compound, symmetry, case, functional, remark, result, lab value
TiGaSi, Cmcm, -, rVV10, -, electronic density of states near the Fermi level (within about 0.2 eV) 0.528 states/eV per atom, -
MgBeCd4Se2Te4, C2, -, PET-OMAD-S+D3(BJ) (machine-learned potential), -, bulk elastic modulus 50 GPa, -
zinc-blende CdTe, F-43m, -, PET-OMAD-S (machine-learned potential), -, volume per atom 34.3 Å³ per atom, volume = 34.01 Å³/atom (diffraction)
β-Sn, I4_1/amd, "under biaxial strain of +1.6% in the (100) plane, other dimensions fixed", LAK, -, electronic density of states near the Fermi level (within about 0.2 eV) 0.496 states/eV per atom; avg. Fermi velocity v_F 12.18 10⁵ m/s; energy relative to the unstrained structure 4.284 meV/atom; average in-plane stress (tensile positive) 1.337 GPa, -
Zr3TiO, Pm-3m, -, PBEsol, without LO-TO splitting, highest-frequency Γ mode without LO–TO splitting 517 cm^-1, -
ordered Zn0.25Hg0.75Te, R3m, -, optB86b-vdW, doubtful: it includes the strain energy of another functional's geometry, ΔH_f -0.14 eV per atom, -
MgZr2C, R3m, using the MgTi2C cell parameters, HSEsol, -, electronic density of states near the Fermi level (within about 0.2 eV) 0.571 states/eV per atom; avg. Fermi velocity v_F 3.281 10⁵ m/s, -
NaRuF6, R-3, -, HISS, doubtful: it relaxed to a cell whose proportions differ from the given one's by over 8%, magnetic moment 0.38 μB per atom, -
moncheite (PtTe2), -, uniaxial strain ε = +0.5% along [11-20], r2SCAN-L, -, electronic density of states near the Fermi level (within about 0.2 eV) 0.398 states/eV per atom; avg. Fermi velocity v_F 4.758 10⁵ m/s; energy relative to the unstrained structure 0.195 meV/atom; uniaxial tensile stress (negative in compression) 0.461 GPa, -
NaCu3Se2, P-3m1, -, PET-OMAD-S (machine-learned potential), -, ΔH_f -0.27 eV per atom, -
Mg6ZnO7, I4/mmm, "+2.4% biaxial strain in the (110) plane, other dimensions held", PET-OMAD-S (machine-learned potential), -, energy relative to the unstrained structure 11.79 meV/atom; average in-plane stress (tensile positive) 7.660 GPa, -
ordered Ga0.5Al0.5BN2, R3m, under 3 GPa, r2SCAN-L, -, volume per atom 8.3 Å³ per atom, -
ordered Cs1.5Rb0.5AgP, Pm, -, PBEsol, -, bulk elastic modulus 20 GPa, -
Mg6CdZnS8, P4/mmm, -, MACE-MPA-0 (machine-learned potential), -, volume per atom 18.1 Å³ per atom, -
Sn2OH2, C2/m, -, r2SCAN+rVV10, -, calculated band-gap energy 0.00 eV, -
TiTaGe, P4/nmm, -, r2SCAN, -, lattice parameter a 3.770 Å; c-axis length 7.187 Å; ρ 9.799 g/cm3; average nearest-neighbor distance ⟨d_NN⟩ 2.625 Å; average distance from Ti to its 5 nearest neighbors 2.701 Å, -